crystal & space group & system & measured & functional & remark & result \\
\hline
β-K2SO4-type Ba$_{2}$O$_{4}$Si & - & - & volume 15.84 Å³/atom (diffraction) & MACE-MPA-0 (machine-learned potential) & - & cell volume per atom 16.7 Å3/atom \\
orthorhombic strontium palladium indium arsenide Sr$_{2}$Pd$_{4}$InAs$_{3}$ & C222 & substitutional Ca on the Sr site, site fraction 1/6 & - & HSE & - & substitution energy 0.16 eV \\
cubic strontium palladium silicide SrPdSi (001) & P2$_{1}$3 & 9.7 Å thick film & - & GGA-PBEsol & - & average DOS within approximately ±0.2 eV of the Fermi level 0.593 states/eV per atom \\
CoTeS & P3m1 & - & - & DFT-LDA & - & average DOS within approximately ±0.2 eV of the Fermi level 0.565 states/eV per atom; mean Fermi velocity ⟨v$_{F}$⟩ 4.637 10⁵ m/s \\
monoclinic Al$_{4}$Co$_{4}$NbTaTi$_{2}$ & Cm & - & - & PET-OMat-S (machine-learned potential) & - & ΔE$_{f}$ -0.34 eV/atom \\
orthorhombic TaNi$_{5}$ intermetallic & Cmmm & substitutional Sc on the Ta site, site fraction 1/6 & - & HSE & doubtful: it includes the strain energy of another functional's geometry & substitution energy -0.20 eV \\
Hf4Se7Te & P3m1 & neutral Se vacancy (site 7 of 7), 36-atom cell, from the pure elements & - & PET-OMAD-S (machine-learned potential) & doubtful: it includes the strain energy of another functional's geometry & defect formation energy 3.20 eV \\
hexagonal close-packed Ni & - & - & Ni (phase not stated): band gap 0 eV (a metal, no gap) & DFT-LDA & - & theoretical band gap 0.00 eV \\
tetragonal Ag$_{2}$GeHgSe$_{4}$ (100) & I$\bar{4}$2m & 14.7 Å thick film & - & r2SCAN+D3(BJ) & - & γ$_{surf}$ 0.55 J/m2 \\
orthorhombic ruthenium antimonide RuSb & Pnma & - & - & HSE & doubtful: it includes the strain energy of another functional's geometry & ΔE$_{f}$ -0.29 eV/atom \\
tetragonal O$_{4}$SiTi & P$\bar{4}$2$_{1}$m & - & - & r2SCAN+D3(BJ)-ATM & - & harmonic average of the effective mass of holes over crystal directions 1.831 m₀ \\
AgMnInTe3 & P1 & I substituting for Te (next to 1 Ag, 1 In and 2 Mn), 1 in 18 & - & r²SCAN & - & lattice constant a 4.577 Å; b lattice parameter 6.458 Å; unit-cell parameter c 7.871 Å; ⟨d⟩ from the doped site to its 4 NNs 3.005 Å; volume change per atom 1.407 % \\
Na2Ga2O2SSe & Pm & Sr substituting for Na (4-fold site), 1 in 8 & - & r²SCAN & - & theoretical maximum bandgap in the neighbourhood of the Fermi energy 2.793 eV; theoretical ε(lowest unoccupied) − ε(highest occupied) 0.000 eV \\
HfTaCN & R-3m & (11-20) surface, 7.9 Å film & - & vdW-DF2 & doubtful: it includes the strain energy of another functional's geometry & γ$_{surf}$ 2.60 J/m2 \\
GeSi$_{5}$Ta$_{3}$ & - & (001) slab, t$_{film}$ ≈ 13 Å, surface ∥ parent {0001}_hex, Pt replacing the outermost Si & - & optB88-vdW & - & work function Φ 5.09 eV \\
A15 Mo$_{3}$Sn & Pm$\bar{3}$n & substitutional Cu on the Mo site, site fraction 1/24 & - & GGA-PBEsol & - & substitution energy 1.29 eV \\
monoclinic Pt$_{3}$Si & - & substitutional Bi on the Si site, site fraction 1/8 & - & GGA-PBEsol & - & substitution energy 3.21 eV \\
orthorhombic Mg$_{2}$NiGa$_{3}$ intermetallic & Cmcm & (010) slab, 8.5 Å thick film & - & HSE12 & - & theoretical band gap 0.00 eV \\
tetragonal CaZn$_{3}$Al intermetallic & I4mm & (100) slab, 6.2 Å thick film & - & r2SCAN+D3(BJ) & - & γ$_{surf}$ 1.23 J/m2 \\
monoclinic Ge$_{3}$O$_{8}$Zn$_{2}$ (100) & C2/m & 9.6 Å thick film & - & HSE & - & γ$_{surf}$ 0.49 J/m2 \\
MnCoPtGa intermetallic & - & (110) slab, ca. 8 Å thick, outermost cobalt exchanged for iridium & - & SOGGA & - & theoretical band gap 0.00 eV \\
rhombohedral PtCu$_{3}$Al intermetallic & R3m & neutral vacant Pt site, 35-atom simulation cell, with respect to the elemental phases & - & r²SCAN & - & defect formation energy 1.63 eV \\
tetragonal Sc$_{4}$ZrRu$_{5}$ intermetallic & P4/mmm & - & - & r2SCAN+rVV10 & - & average DOS within approximately ±0.2 eV of the Fermi level 0.662 states/eV per atom \\
monoclinic hafnium titanium platinum selenide HfTiPt$_{2}$Se$_{8}$ & C2 & neutral Hf-on-Pt antisite defect (site 2 of 2), 36-atom simulation cell, with respect to the elemental phases & - & rVV10 & doubtful: it relaxed to a cell whose proportions differ from the given one's by over 8% & defect formation energy -2.81 eV \\
rhombohedral yttrium copper selenide Y$_{2}$CuSe & R$\bar{3}$m & neutral Cu-on-Y antisite defect, 28-atom simulation cell, with respect to the elemental phases & - & GGA-PBEsol & - & defect formation energy 2.22 eV \\
Be2GeSiP4 & I-4 & Sn substituting for P, 1 in 16 & - & OFR2 & doubtful: it includes the strain energy of another functional's geometry & substitution energy 2.25 eV \\
rhombohedral GeLa$_{2}$MgO$_{6}$ & R$\bar{3}$ & substitutional Ta on the La site, site fraction 1/6 & - & rev-vdW-DF2 & doubtful: it includes the strain energy of another functional's geometry & substitution energy 4.57 eV \\
hexagonal cesium scandium sulfide CsScS$_{2}$ (11$\bar{2}$0) & P6$_{3}$/mmc & 9.6 Å thick film & - & r²SCAN & - & theoretical band gap 2.03 eV \\
L10 CoPt & - & - & ordered moment 1.7 μB (for Co, on a powder) & GGA-PBEsol & - & average DOS within approximately ±0.4 eV of the Fermi level 1.190 states/eV per atom; spin polarization near E$_{F}$ -52.64 %; largest local magnetic moment (spin contribution) 1.819 μB; orbital magnetic moment of the most magnetic element 0.088 μB \\
tetragonal Ta$_{3}$W$_{4}$Mo intermetallic & P4/mmm & (110) slab, 6.8 Å thick film & - & GGA-PBEsol & - & work function Φ 4.82 eV \\
orthorhombic yttrium tungsten nitride YWN$_{3}$ (010) & Pmc2$_{1}$ & 17.7 Å thick film & - & HSE & - & theoretical band gap 2.30 eV \\
tetragonal RuRh$_{4}$ intermetallic & I4/m & - & - & HSE & - & theoretical band gap 0.00 eV \\